First-principles data

| Formula | Space group | Case | Method | Volume per atom [A^3/atom] | experiment |
|---|---|---|---|---|---|
| orthorhombic Sn2MgSb2 | Cmc21 | - | vdW-DF3-opt2 | 28.6 | - |
| rutile tin dioxide | - | -1% biaxial strain in the (110) plane | DFT (r2SCAN) | 11.9 | unstrained SnO2 (P42/mnm): volume = 11.91 Å³/atom (diffraction) |